Simulation summary

formula & symmetry & case & method & remark & result & experimental value \\
\hline
ordered Ge0.75Sn0.25 & C2/m, No. 12 & - & HSE06 & - & N(E) within ~0.2 eV of EF 0.004 states/eV per atom & - \\
Al3Ga2InN6 & P3m1, No. 156 & - & r2SCAN & - & static dielectric constant ε0 9.4 & - \\
InCu2 & Cmcm, No. 63 & under biaxial strain of +1.5% in the (001) plane, other dimensions fixed & WC & - & N(E) within ~0.2 eV of EF 0.285 states/eV per atom & - \\
Pt2Ru4MoTa & I4/mmm, No. 139 & - & r2SCAN & - & cell volume per atom 14.5 Å^3/atom & - \\
rocksalt zirconium nitride & - & [001] axis strained uniaxially by -2.4% & HSEsol & - & theoretical bandgap 0.00 eV & unstrained ZrN (Fm-3m): band gap 0 eV (a metal, no gap) \\
CoRbSe2 & I-4m2, No. 119 & - & HSE06 & - & N(E) within ~0.2 eV of EF 0.398 states/eV per atom & - \\
Fe2Pd & Cmmm & - & MACE-MPA-0 (machine-learned potential) & - & bulk modulus B 152 GPa & - \\
Ce2BaSe3 & P-3m1, No. 164 & - & PBEsol+SOC & - & N(E) within ~0.2 eV of EF 2.888 states/eV per atom; largest single-site spin moment (m_max) 0.754 μ_B; maximum magnitude of the site-projected orbital moment 0.778 μ_B & - \\
GaRh2LaGe & I4mm, No. 107 & - & HSE06 & - & lowest q = 0 optical phonon frequency ν_opt (minus sign if imaginary) 112.4 cm-1 & - \\
Al2GaInSb4 & P-4m2, No. 115 & pressure: 1 GPa & r2SCAN & - & cell volume per atom 30.1 Å^3/atom & - \\
CoRhSrP2 & I-4m2, No. 119 & - & PBEsol & - & bulk modulus B 95 GPa & - \\
lutetium niobate & P2_1/c, No. 14 & - & RS-DDH & - & theoretical smallest direct gap 3.900 eV & - \\
ZrAl2PbO6 & P-3m1, No. 164 & - & PBEsol & - & ΔEf -2.61 eV atom⁻¹ & - \\
MgPrZn & P-62m & - & PET-OMat-S (machine-learned potential) & - & ΔEf -0.27 eV atom⁻¹ & - \\
YInO3 & Pna21 & - & HSE06 & - & theoretical smallest direct gap 4.226 eV & - \\
zincblende magnesium selenide & F-43m, No. 216 & pressure: 1.5 GPa & LDA & - & Poisson's ratio νH in the Hill approximation 0.382; longitudinal sound velocity vl (polycrystalline) 4.692 km s⁻¹; transverse acoustic velocity vT in polycrystalline form 2.051 km s⁻¹; Debye characteristic temperature from elastic data 237.0 K & - \\
Cs2AuBr & R-3m & - & r2SCAN & without LO-TO splitting & top zone-centre optical mode 78 cm-1 & - \\
1T-silicon ditelluride & P-3m1, No. 164 & uniaxially strained by +2% along [11-20], zero transverse strain & LDA & - & mean Fermi velocity ⟨vF⟩ 4.887 10⁵ m/s & - \\
Heusler VGaFe2 & - & - & HSE06 & - & theoretical bandgap 1.05 eV & - \\
B2 GaCo & Pm-3m, No. 221 & under +2.25% shear between [001] and [110] & HSE06 & - & lowest q = 0 optical phonon frequency ν_opt (minus sign if imaginary) 226.3 cm-1 & - \\
CuPt-ordered InAlP2 & R3m & at 1.5 GPa & BEEF-vdW & - & cell volume per atom 23.1 Å^3/atom & - \\
MgScZn2 & Fm-3m & - & HSE06 & - & ΔEf -0.31 eV atom⁻¹ & - \\
Cd2Li2K2Se3S & C2, No. 5 & fixed Rb2Li2Cd2Se3S cell & PBEsol & - & theoretical bandgap 1.48 eV & - \\
NiBaPF & P4/nmm, No. 129 & (001) in-plane biaxial strain of +1.6% & LDA & - & N(E) within ~0.2 eV of EF 0.411 states/eV per atom & - \\
CoPdO2 delafossite & - & [1-100] axis strained uniaxially by +1.5% & LDA & - & N(E) within ~0.2 eV of EF 0.170 states/eV per atom; mean Fermi velocity ⟨vF⟩ 5.065 10⁵ m/s & - \\
MgCaSrSe3 & C2/c, No. 15 & - & PBEsol & - & cell volume per atom 25.2 Å^3/atom & - \\
Au2Ca3 & P-3m1, No. 164 & - & PBEsol & - & elastic constant C33 58.27 GPa; elastic constant C44 19.63 GPa; Drude plasma energy ħω_p averaged over directions 3.603 eV; ab-plane unscreened plasma frequency 3.419 eV; c-axis Drude plasma frequency 3.945 eV; bulk resistivity × MFP, directional mean 17.72 10⁻¹⁶ Ω m² & - \\
Cu3Pt2Ba & P6/mmm, No. 191 & - & HSE06 & - & theoretical bandgap 0.00 eV & - \\
Cu2AgMg & P4/mmm, No. 123 & - & LDA & - & cell volume per atom 13.5 Å^3/atom & - \\
Hf4N4AtBr3 & Fmm2 & - & PET-MAD-S 1.6+D3(BJ) (machine-learned potential) & - & bulk modulus B 39 GPa & - \\
HgPbSe2 & P-4m2 & +1% biaxial strain in the (110) plane & PBEsol & - & elastic strain energy 0.376 meV atom⁻¹; average of the two in-plane principal stresses (tension taken as positive) 0.178 GPa & - \\
Zn3HgCdS5 & Imm2, No. 44 & - & vdW-DF3-opt1 & - & theoretical smallest direct gap 0.920 eV & - \\